Computed values

iron pyroborate (Fe2B2O5) [P1] by r²SCAN+U => T_N 25 K, magnetic ordering temperature in the mean-field approximation 38 K, paramagnetic Curie–Weiss temperature 4.1 K, magnon bandwidth 7.3 meV, speed of the fastest magnons 1.4 km s⁻¹, minimum spin-wave velocity 0.63 km s⁻¹
CoPb2TeO6 [R-3] by r²SCAN+U => T_N 13 K, magnetic ordering temperature in the mean-field approximation 31 K, paramagnetic Curie–Weiss temperature -78 K, magnon bandwidth 9.8 meV, speed of the fastest magnons 5.9 km s⁻¹, minimum spin-wave velocity 0.89 km s⁻¹ [measured: CoPb2TeO6 (P21/c): Néel temperature = 16 K (roughly, from the heat capacity, on a polycrystal)]
Cu2AsO5 [Cmcm] by DFT (r2SCAN) => T_N 152 K, magnetic ordering temperature in the mean-field approximation 428 K, paramagnetic Curie–Weiss temperature -30 K
NiMg6CaO8 [P4/mmm] by DFT (r2SCAN) => T_N 237 K, magnetic ordering temperature in the mean-field approximation 474 K, paramagnetic Curie–Weiss temperature -476 K, magnon bandwidth 135 meV, speed of the fastest magnons 62 km s⁻¹, minimum spin-wave velocity 11 km s⁻¹